Calculated properties

chalcopyrite ZnSnP2 (space group I-42d) / rSCAN / computed largest energy gap near the Fermi level 1.250 eV / computed energy gap between occupied and unoccupied states 1.250 eV [measured: band gap = 1.66 eV]
K2SnHfSe4 (space group P2/m), neutral point defect V(Sn), 32-atom cell / r2SCANh / computed largest energy gap near the Fermi level 0.893 eV / computed energy gap between occupied and unoccupied states 0.893 eV
tetragonal SrTiO3 (space group I4/mcm), Cl substituting for O (4-fold site), 1 in 24 / DFT (PBEsol) / computed largest energy gap near the Fermi level 2.042 eV / computed energy gap between occupied and unoccupied states 0.000 eV [measured: SrTiO3 (perovskite, I4/mcm): band gap = 3.25 eV (single crystal, 8 K, time-gated photoluminescence)]
Cs3RhF6 (space group R-3), point defect K(Cs) (site 1 of 2), 1 in 9 / SOGGA11 (remark: doubtful) / computed largest energy gap near the Fermi level 1.823 eV / computed energy gap between occupied and unoccupied states 1.823 eV
RbH2SeI (space group Pmma), K substituting for Rb, 1 of 8 replaced / HSE06 hybrid DFT / computed largest energy gap near the Fermi level 4.526 eV / computed energy gap between occupied and unoccupied states 4.526 eV
Ag2HfCl6, two-dimensional crystal / r2SCAN meta-GGA / computed largest energy gap near the Fermi level 3.015 eV / computed energy gap between occupied and unoccupied states 3.015 eV
Ba5Nb4O15 (space group P-3m1), point defect Sn(Nb) (6-fold site), 1 in 4 / revM11 / computed largest energy gap near the Fermi level 5.844 eV / computed energy gap between occupied and unoccupied states 0.000 eV / total magnetization of the cell 1 μ_B / maximum site-projected spin moment 0.233 μ_B [measured: undoped Ba5Nb4O15 (layered perovskite, P-3m1): band gap = 3.85 eV]
Sn2TiO4 (space group P42/mbc), Au substituting for Sn, 1 in 8 / r2SCAN meta-GGA / computed largest energy gap near the Fermi level 1.178 eV / computed energy gap between occupied and unoccupied states 0.000 eV [measured: undoped Sn2TiO4 (P42/mbc): band gap = 1.5 eV (powder, surface photovoltage spectroscopy)]